Ni (Fm-3m, No. 225) / DFT (PBE) / elastic modulus C12 156.7 GPa / elastic modulus C44 129.5 GPa / largest on-site spin moment 0.669 μ_B / ν_H 0.292 / longitudinal wave speed c_L in a polycrystal 5.999 km s⁻¹ / polycrystalline transverse sound velocity 3.250 km s⁻¹; vs experiment: C12 147.3 GPa (single crystal, 293 K, adiabatic), C44 131.7 GPa (0 K), ordered moment 0.6 μB (for Ni, reduced to saturation at 0 K), Poisson's ratio 0.31 (polycrystal, 295 K), longitudinal speed of sound 6.04 km/s (polycrystal, 295 K), transverse speed of sound 3.016 km/s (298 K, quasi-isotropic)
Ni2Pr4TbSb (I4/mcm, No. 140) / DFT (PBE) / E_f -0.5 eV per atom
MgBaTe2O7 (Ama2, No. 40), uniaxial strain ∥ [100]: +1.5% / DFT (PBE) / effective mass of electrons 1.16 m0
CrSe2 (P63/mmc, No. 194), (0001) plane strained biaxially by -1% / rev-vdW-DF2 / minimum optical phonon frequency ω_min at the Γ point (imaginary modes negative) 28.66 cm-1